Task: estimate the r2SCAN+SOC result for IrSnS (P21/c).
Answer: formation enthalpy -0.5 eV/atom

Task: estimate the r2SCAN result for HfAg (P4/nmm).
Answer: electronic density of states near the Fermi level (within about 0.4 eV) 0.484 states/eV per atom

Q: What does PBEsol+SOC give for ZrNbFe (P4/mmm) (m/n superlattice, m = 1, n = 1)?
A: The electronic density of states near the Fermi level (within about 0.4 eV) is 0.863 states/eV per atom, the max. atomic spin moment m_s is 1.039 Bohr magnetons and the largest single-atom μ_orb (magnitude) is 0.021 Bohr magnetons.

Task: estimate the r2SCAN+D3(BJ)-ATM result for Sr4Hg3Ga (Pmm2).
Answer: electronic density of states near the Fermi level (within about 0.4 eV) 0.792 states/eV per atom

Task: estimate the PET-OMat-S (machine-learned potential) result for AgAlS2 (P3m1).
Answer: formation enthalpy -0.7 eV/atom

Q: What does LDA give for VCo3 (Pm-3m)?
A: The electronic density of states near the Fermi level (within about 0.4 eV) is 1.034 states/eV per atom.

Q: What does r2SCAN+SOC give for Ta2Nb2C3 (R-3m) (2 + 2 superlattice)?
A: The electronic density of states near the Fermi level (within about 0.4 eV) is 0.286 states/eV per atom.

Q: What does WC give for Nb2MoCu (P4/mmm)?
A: The electronic density of states near the Fermi level (within about 0.4 eV) is 0.781 states/eV per atom.

Task: estimate the PBEsol result for BaSrHgSn (P4/mmm) (1 + 1 superlattice).
Answer: computed band gap 0.0 eV

Q: What does r2SCAN give for ordered Sc2MnFeSi1.5Ge0.5 (Pm) (m/n superlattice, m = 2, n = 2)?
A: The mean separation ⟨d⟩ between manganese and its 4 closest neighbors is 2.517 Å and the mean separation ⟨d⟩ between iron and its 4 closest neighbors is 2.514 Å.

Task: estimate the PBEsol result for SrPtSnSiGe (P4mm) (m/n superlattice, m = 2, n = 2).
Answer: computed band gap 0.0 eV

Q: What does HSE06 give for MoAsP (Pca21) (m/n superlattice, m = 2, n = 2)?
A: The formation enthalpy is -0.4 eV/atom.

Q: What does PBEsol give for LaPt4 (I4/mmm)?
A: The volume per atom is 19 Å³ per atom.

Q: What does PBEsol give for Y2Co3RuSi2Ge2 (Pm) (m/n superlattice, m = 2, n = 2)?
A: The volume per atom is 15 Å³ per atom.

Task: estimate the PBEsol result for cubic perovskite SrSiO3.
Answer: volume per atom 10 Å³ per atom
Experiment gives SrSiO3 (C2/c) a volume of 14.92 Å³/atom (293 K, diffraction).

Q: What does r2SCAN give for Ni3HgAlGa (Pmmm) (m/n superlattice, m = 2, n = 2)?
A: The density is 10.09 g/cm3, the average nearest-neighbor distance is 2.501 Å, the a is 2.928 Å, the length of lattice vector b is 9.218 Å, the lattice parameter c is 11.55 Å and the mean separation ⟨d⟩ between aluminum and its 8 closest neighbors is 2.463 Å.